Simulation summary

When CsKAuF6 (Cm, no. 8) is calculated with HSE06, the calculated E_g is 2.6 eV.
We ran r2SCAN on Na2RhCuH6 (P-3m1) and found that its conduction-band effective mass parallel to the ab plane is 0.65 mₑ and its electron effective mass along [001] is 0.35 mₑ.
When Mg5FeO6 (C2/m) is calculated with r2SCAN+U shifted to the HSE06 gap, the b-axis refractive index at 589 nm is 1.80, the n (λ = 589 nm, E at 34° to a) is 1.80 and the refractive index n for 589 nm light polarised at 54° to the c axis is 1.81.
When Ga2Se3 (P6122) is calculated with r2SCAN+rVV10 shifted to the HSE06 gap, the long-wavelength limit of the optical refractive index n_∞ is 2.63, the ε_inf is 6.90, the real part of the complex refractive index at 589 nm is 2.85, the double refraction at long wavelengths is 0.167, the birefringence at 589 nm is 0.191 and the photon energy hν at the 1 per micron onset of direct absorption is 2.61 eV. Measurements on Ga2Se3 (F-43m) find a refractive index of 2.7 (Wemple-DiDomenico fit to the index from reflectance below the gap). Measurements on Ga2Se3 (phase not stated) find an electronic permittivity of 8.9.